Computed values

At the DFT-LDA level, wurtzite MgTe (P6₃mc) (-2% [11-20] uniaxial strain) shows a calculated band gap of 2.37 eV. Experiment gives unstrained MgTe (β, wurtzite, P63mc) a band gap of 3.49 eV (direct).
At the HSE06 hybrid DFT level, LuScAs2O8 (I-4) shows a calculated band gap of 5.84 eV.
At the HSE06 hybrid DFT level, LaCu₂Si₃ (P6/mmm) shows a bulk modulus B of 108 GPa.
According to WC, CdIn2Te4 (I4/m) has a calculated band gap of 0.58 eV. Experimentally, CdIn2Te4 (I-4) has a band gap of 1.15 eV (293 K, indirect, unpolarized, optical absorption).
At the revTPSS level, BiFeO3 (R-3c) shows a near-Fermi-level density of states (DOS, window half-width ≈ 0.2 eV) of 0.500 states/eV per atom, a spin polarization ratio near the Fermi energy of -50.04 % and a highest spin magnetic moment among all atomic sites of 3.450 Bohr magnetons. In the lab, BiFeO3 (R3c) shows an ordered moment of 3.75 μB (for Fe).
According to SevenNet-0 (machine-learned potential), NiCuSn4 (P4/mmm) (+2.4% shear strain between [110] and [001]) has a lowest optical-branch frequency at the BZ center (negative for an imaginary mode) of 37.51 cm-1.
At the HISS level, ScNb₂Zn (P4/mmm) shows a calculated band gap of 0.00 eV.
According to sX-LDA, SnGeSSe3 (P3m1) has a calculated band gap of 0.38 eV.
According to HSE06+D3(BJ), CuSiO₃ (Pmma) ((001) plane strained biaxially by -1%) (remark: not the ground state) has a lowest optical-branch frequency at the BZ center (negative for an imaginary mode) of 49.97 cm-1.
At the v2-sregTM level, SrCa3S4 (Cmmm) shows a hole effective mass (harmonic mean over directions) of 0.533 m₀.
At the HSE06 hybrid DFT level, ScIn2AlN4 (Cmmm) (at 6 GPa) shows a maximum first-shell N–neighbour separation r_max of 2.342 Å and a ΔV/V of -2.608 %.
At the PET-OMAD-S (machine-learned potential) level, Cu6MgAl (P-6m2) shows a heat of formation of -0.13 eV/atom.
At the DFT-LDA level, KNa₂AuSe₂ (Pnnm) shows a heat of formation of -0.85 eV/atom.
According to Stillinger-Weber (force field), Zn₄S₂SeTe (Pm) (+1.6% [100] uniaxial strain) has a strain energy of 1.936 meV atom⁻¹ and a σ (uniaxial, tension positive) of 1.721 GPa.
At the r2SCAN meta-GGA level, MgRh₂In (Fm-3m) (lattice parameters set to MgNi₂In values) shows a ρ(300 K) of 3.0 μΩ cm.
At the DFT-LDA level, KGaSi (P6₃/mmc) (remark: without LO-TO splitting) shows a top zone-centre optical mode of 391 cm-1.
According to PET-OMat-S (machine-learned potential), Hg₈SeTe₇ (P3m1) has a bulk modulus B of 32 GPa.
At the PET-OMat-S (machine-learned potential) level, GaN (P4₂/mnm) shows a volume per atom of 12.3 Å³/atom. As measured, GaN (P63mc) has a volume of 11.52 Å³/atom (diffraction).
At the r2SCAN meta-GGA level, Y₆ZnAg (I4/mmm) shows a volume per atom of 28.6 Å³/atom.
According to DFT (PBEsol), Ba₂CdSeO₆ (Fm-3m) has a heat of formation of -1.84 eV/atom.
According to PET-OMat-S (machine-learned potential), ZnIn₄As₄S (R3m) has a volume per atom of 28.0 Å³/atom.
According to DFT-LDA, GdOH (P4/nmm) (remark: doubtful) has a hole effective mass (harmonic mean over directions) of 1.142 m₀.
According to DFT (PBEsol), GaAl2BP4 (P3m1) (+1.5% biaxial strain in the (0001) plane, other dimensions held) has a strain energy of 5.259 meV atom⁻¹ and an average in-plane stress (σxx + σyy)/2 (tensile > 0) of 3.121 GPa.
At the r2SCAN meta-GGA level, MgHfF₆ (Fm-3m) shows a volume per atom of 15.5 Å³/atom.
According to r2SCAN+SOC, In₄NPAs₂ (P3m1) ((10-10) plane strained biaxially by -1.5%) has a near-Fermi-level density of states (DOS, window half-width ≈ 0.2 eV) of 0.063 states/eV per atom, a strain energy of 4.000 meV atom⁻¹ and an average in-plane stress (σxx + σyy)/2 (tensile > 0) of -1.792 GPa.
At the PET-MAD-S 1.6 (machine-learned potential) level, PbCdSTe (R3m) shows a bulk modulus B of 23 GPa.
According to DFT (PBEsol), Cs₂CdO₂ (I4/mmm) has a lowest optical-branch frequency at the BZ center (negative for an imaginary mode) of 48.36 cm-1.
At the HSE06 hybrid DFT level, ReIn (P6/mmm) shows a lowest optical-branch frequency at the BZ center (negative for an imaginary mode) of 47.05 cm-1.
According to HISS, TiNiPd₂ (P4/mmm) has a calculated band gap of 0.00 eV.
At the HSEsol level, Ca4SSe3 (P4/mmm) shows a calculated smallest valence-to-conduction band gap at the same k-point of 2.991 eV.
At the SevenNet-l3i5 (machine-learned potential) level, YRhInAl₄ (P4/mmm) shows a heat of formation of -0.60 eV/atom.
According to r2SCAN+D3(BJ)-ATM, LiBF₄ (Cmcm) has a volume per atom of 10.1 Å³/atom. Measurements on LiBF4 (P3121) find a volume of 12.67 Å³/atom (200 K, diffraction).